When GeBiTe2Se [C2] (biaxially strained by +1% in the (001) plane) is calculated with PET-OMat-S+D3(BJ) (machine-learned potential), the volume is 31.2 Å^3/atom. We ran rVV10 on Zr2PbGeS6Se2 [Cm] (4.5 GPa) and found that its wavenumber of the lowest-lying optical phonon at the Brillouin zone centre (negative if imaginary) is 42.07 cm⁻¹. We ran r2SCAN-L on Nb2SiSb3 [P-4m2] and found that its E_form is -0.18 eV/atom. We ran HSE12s on Sc6CuAuIn4 [I4/mmm] (biaxially strained by +3% in the (001) plane) and found that its DOS within ~0.4 eV of EF is 0.495 states/eV per atom, its total energy per atom referenced to zero strain is 10.49 meV/atom and its avg. in-plane stress (+ = tension) is 2.535 GPa. When Ba2Mg3Al [R-3m] is calculated with SevenNet-0 (machine-learned potential), the VRH shear modulus G is 12.37 GPa, the aggregate Young's modulus Y (VRH) is 31.92 GPa, the C11 is 43.15 GPa, the C12 is 18.52 GPa, the C13 is 17.00 GPa and the C33 is 37.30 GPa. When epsilon-diindium trisulfide (+1.5% [0001]/[1-100] shear strain) is calculated with PBEsol, the total energy per atom referenced to zero strain is 0.311 meV/atom and the σ_shear is 0.302 GPa. We ran rVV10 on HfSSe [P3m1] (8 GPa) (remark: doubtful: the gap is so narrow that the bands may be crossed or inverted) and found that its theoretical band gap is 0.03 eV. We ran PET-MAD-S 1.6 (machine-learned potential) on Mg5Se2Te3 [R3m] and found that its E_form is -1.22 eV/atom. When Zn2HfO4 [Cmmm] is calculated with r2SCAN+D3(BJ)-ATM, the theoretical band gap is 2.83 eV. When CaNiGeH [P4/nmm] is calculated with PBEsol, the E_form is -0.57 eV/atom. Measurements on LiIO3 (P63) at ambient pressure find a volume of 13.44 Å³/atom (diffraction). We ran r²SCAN on LiIO3 [P63] (at 2.5 GPa) and found that its volume is 12.4 Å^3/atom. We ran LDA on V3Au2 [I4/mmm] and found that its DOS within ~0.2 eV of EF is 0.792 states/eV per atom. We ran HSE06 on ordered In0.25Al0.75Sb [P3m1] (biaxially strained by +3% in the (11-20) plane) (remark: without LO-TO splitting) and found that its highest-frequency Γ mode without LO–TO splitting is 310 cm⁻¹. We ran PBEsol on ordered Sc0.25Ga0.5Al0.25N [Cmmm] ((010) plane strained biaxially by +3%, remaining dimensions unchanged) (remark: without LO-TO splitting) and found that its highest-frequency Γ mode without LO–TO splitting is 638 cm⁻¹. When InAlS3 [Cc] is calculated with PET-MAD-S 1.6 (machine-learned potential), the E_form is -1.01 eV/atom. When Ba2TaS2Se2 [I4/mmm] is calculated with r²SCAN, the DOS within ~0.2 eV of EF is 0.490 states/eV per atom. When Sr5CaAg4Hg2 [C2/m] is calculated with PET-OMat-S (machine-learned potential) (remark: without LO-TO splitting), the highest-frequency Γ mode without LO–TO splitting is 139 cm⁻¹. We ran r²SCAN on WPtRu [P4/nmm] and found that its DOS within ~0.2 eV of EF is 0.551 states/eV per atom. We ran SevenNet-0 (machine-learned potential) on CdCoNiPb [F-43m] and found that its polycrystalline longitudinal sound velocity is 3.440 km s⁻¹, its polycrystalline shear wave velocity is 1.217 km s⁻¹ and its Debye temperature derived from elastic moduli is 162.3 K. We ran PET-OMat-S (machine-learned potential) on Cu2Ag2Zn [I4/mmm] and found that its volume is 14.7 Å^3/atom. When ZnIn2S2TeSe [P1] is calculated with PBEsol, the CBM effective mass is 0.13 m₀. When HfFeGa5 [P4/mmm] is calculated with TM, the E_form is -0.39 eV/atom. Experiment gives unstrained HfSe2 (1T, P-3m1) a smallest direct gap of 2.02 eV (reflectivity). When 1T-hafnium(IV) selenide [P-3m1] (+3.6% [1-100]/[11-20] shear strain) is calculated with HSEsol, the theoretical minimum vertical band gap is 1.877 eV. We ran HSE06 on LuInGa2N4 [P3m1] (remark: doubtful: it includes the strain energy of another functional's geometry) and found that its E_form is -0.55 eV/atom.